Compound	Symmetry	System	Theory	Remark	Conduction band minimum below the vacuum level [eV]	expt.
monoclinic ordered Zr0.5Ti0.5S2	P2_1/m, monoclinic	(010)-oriented surface, 5.6 Å film	GGA-PBE	-	5.57	-
orthorhombic ordered Sn0.25Si0.75	Pmn2_1, orthorhombic	(100)-oriented surface, 4.0 Å film, hydrogen-capped	HSE06@PBE	-	2.74	-
orthorhombic CoMoSi	Pnma, orthorhombic	(100)-oriented surface, 6.0 Å film	GGA-PBE	-	4.61	-
monoclinic Cd4LaNaP4	P2/m, monoclinic	(100)-oriented surface, 14.0 Å film	GGA-PBEsol	-	3.42	-
Cd2AsPO6	-	atomically thin sheet	GGA-PBEsol	doubtful	6.08	-
anatase-type ZrO2	I41/amd	(100) surface, 10.1 Å film	AM05	-	2.79	ZrO2 (phase not stated): electron affinity = 2.4 eV
Mg2Zn3Te5	R3m	(010) surface, 8.7 Å film	r²SCAN+D4	-	3.02	-
rhombohedral ordered Mg0.75Zn0.25O	R-3m, rhombohedral	(11-20)-oriented surface, 4.5 Å film	GGA-PBE	-	3.70	-
hexagonal BiRb3	P6_3/mmc, hexagonal	(0001)-oriented surface, 5.8 Å film	GGA-PBE	-	2.00	-
Al2TeS	-	sheet	HSE06@PBE	doubtful	3.48	-
orthorhombic tridymite (SiO2)	C222_1, orthorhombic	(110)-oriented surface, 8.8 Å film	PBE+D3(BJ)	-	4.46	SiO2 (phase not stated): electron affinity = 0.9 eV
orthorhombic BiSeI	Pnma, orthorhombic	(010)-oriented surface, 8.4 Å film	PBE+D3(BJ)	-	3.82	BiSeI (Pnma): electron affinity = 4.1 eV (film, UPS ionisation energy minus the measured optical gap)
rhombohedral B2AsSb	R3m, rhombohedral	(11-20)-oriented surface, 7.1 Å film	rSCAN	-	4.67	-
orthorhombic PdS2	Pbca	sheet, 4 layers	rVV10	-	4.85	-
tetragonal Ag2KAsO4	I-42m, tetragonal	(100)-oriented surface, 11.8 Å film	revPBE+D3(BJ)	-	4.41	-
3R-WS2	-	atomically thin sheet, 1 layer	r²SCAN+rVV10	-	3.82	-